Ca2Ta8C9 in R-3m, rhombohedral by revTPSS -> total magnetic moment per atom 0.00 μB per atom
Na2Mg7 in P-3m1, trigonal by hybrid DFT (HSE06) -> computed energy band gap 0.00 eV
Sr4CaO5 in C2/m, monoclinic by a hybrid's calculation of manganese's light (HSE06 ΔSCF on r2SCAN+U's structure, scaled to measurement) -> photon energy of Mn(II) emission 2.13 eV
LiBa24Sb6I29 in P1 by HSEsol -> total magnetic moment per atom 0.00 μB per atom